PET-MAD-S 1.6 (machine-learned potential) predicts that Li₅NCl₂ [R-3m] has a volume of 13.6 Å³/atom.

MACE-MPA-0 (machine-learned potential) gives Lu2AlSi2 [Immm] a volume of 19.1 Å³/atom. Experimentally, it has a volume of 19.07 Å³/atom (diffraction).

r²SCAN+D3(BJ) predicts that K₂YBiS₄ [P2/m] (uniaxial [100] strain of +2.25%) has a volume of 26.3 Å³/atom.

LAK gives Zr₈Fe₃Ni [P422] (remark: doubtful: it includes the strain energy of another functional's geometry) a mixing energy relative to Zr₂Ni and Zr₂Fe in the I4/mcm structure of -5.077 meV/atom.

HSE06 predicts that ordered ZnS₀.₅Te₀.₅ [P3m1] has a volume of 24.3 Å³/atom.

HSEsol predicts that CuIn₄ [Pm-3m] has a calculated bandgap energy of 0.00 eV.

GAM predicts that Ga₃AlAs₂Sb₂ [R3m] (under uniaxial strain of +2% in the [1-100] direction, other dimensions fixed) has a strain energy of 2.616 meV/atom and an applied uniaxial stress (σ > 0 for tension) of 1.681 GPa.

r²SCAN+D4 predicts that CsHgBiBr₃Cl₃ [P1] has an orientationally averaged electronic relative permittivity εr,∞ of 3.104 and a directionally averaged long-wavelength refractive index of 1.762.

PBEsol+DMFT predicts that Hf₂ScMn₃Ge₃ [Amm2] has a calculated bandgap energy of 0.00 eV.

MACE-MPA-0 (machine-learned potential) predicts that LiZrSe₂ [P-3m1] (uniaxial [0001] strain of -0.75%) has a volume of 20.2 Å³/atom.

PET-OMAD-S (machine-learned potential) predicts that Sr6SeTe5 [C2/m] has a frequency of the lowest Γ-point optical mode (negative values denote imaginary frequencies) of 60.38 cm-1, a lattice thermal conductivity (κxx + κyy + κzz)/3 at 300 K of 4.962 W/(m·K) and an average lattice thermal conductivity of the isotopically pure crystal at 300 K of 5.045 W/(m·K).

r²SCAN predicts that PtAg3 [C2/m] (remark: without LO-TO splitting) has an ω_max(Γ) of 180 cm-1.

PBEsol gives Mg2ZnCdTe4 [Pm] (+2.4% biaxial strain in the (001) plane) (remark: doubtful) a static εr of 9.9.

HSE06 predicts that Ti₄N₂AsSb [P-6m2] has a calculated bandgap energy of 0.00 eV.

r²SCAN gives TaRu2Sb [P4/mmm] (on the lattice of HfRu2Sb) a density of states N(E) averaged over approximately EF ± 0.2 eV of 0.986 states/eV per atom, a Fermi-surface average of vF of 3.367 10⁵ m/s, an intraband plasma frequency ωp (isotropic average) of 5.000 eV, an in-plane Drude plasma frequency of 3.761 eV, a Drude plasma energy ħω_p along the c axis of 6.834 eV and a product of resistivity and electron mean free path, averaged over directions of 9.067 10⁻¹⁶ Ω m².

PET-MAD-S 1.6 (machine-learned potential) gives Sr₂MgSb₂ [Cmc2₁] (uniaxial [001] strain of -0.8%) a frequency of the lowest Γ-point optical mode (negative values denote imaginary frequencies) of 61.20 cm-1.